DFT results

fcc metallic lithium by PBEsol → density of states within about 0.4 eV of the Fermi level 0.476 states/eV per atom, Drude plasma energy (mean over directions) 6.650 eV, resistivity times mean free path, ρλ (mean over directions) 9.334 10⁻¹⁶ Ω m²; vs experimental value: Li (Im-3m): plasma energy = 6.4 eV (by fitting optical data)
CrFeCN in P3m1, 4 + 4 superlattice by PBE → net moment 0.7 μB/atom
HfTiCO in R3m by r2SCAN → volume 11 Å³/atom
titanium(IV) sulfide, free-standing 2D crystal, two layers, parallel, S over S by PBE+D3(BJ) → work function 5.8 eV
Nb$_2$S$_2$TeSe in R3m, 1 + 1 superlattice by LDA → density of states within about 0.4 eV of the Fermi level 0.754 states/eV per atom
indium manganese aluminum oxide In$_2$MnAlO$_6$ in P$\bar{3}$m1, 2 + 2 superlattice by RPBE → density of states within about 0.4 eV of the Fermi level 0.088 states/eV per atom, spin polarisation near the Fermi level 0.63 %, largest spin moment on one atom 3.382 μB
chromium diselenide, free-standing 2D crystal by PW91 → density of states within about 0.2 eV of the Fermi level 0.786 states/eV per atom, spin polarisation near the Fermi level 83.88 %, largest spin moment on one atom 2.443 μB
Zr$_2$SO in P$\bar{6}$m2 by r2SCAN → volume 15 Å³/atom
cadmium mercury zinc selenide CdHgZn$_2$Se$_4$ in P3m1, 2 + 2 superlattice by PET-OMat-S (machine-learned potential) → volume 27 Å³/atom
WGe2 in I4/mmm by PBE → elastic constant C33 352.5 GPa, elastic constant C44 139.4 GPa, Poisson's ratio (Hill average) 0.194, longitudinal speed of sound in a polycrystal 5.442 km/s, transverse speed of sound in a polycrystal 3.353 km/s, elastic Debye temperature 442.4 K
SnGeS$_2$Se$_2$ in P3m1, 2 + 2 superlattice by PBE+D3(BJ) → energy of formation -0.3 eV/atom
BiInSeTe$_2$, free-standing 2D crystal by PBE+D3(BJ) → lattice constant a 4.218 Å, mean distance to the nearest neighbour 2.958 Å, height between the outermost atoms 6.949 Å
HfTi in P-3m1, 2 + 2 superlattice by PBEsol → volume 19 Å³/atom
scandium thallium selenide ScTlSe$_2$ in R$\bar{3}$m by PET-OMat-S (machine-learned potential) → volume 27 Å³/atom
molybdenum(IV) sulfide, free-standing 2D crystal, two layers, parallel, S over S by LDA → ionization energy 5.8 eV
MnPtPdNi intermetallic in Pmmm by PBEsol → volume 13 Å³/atom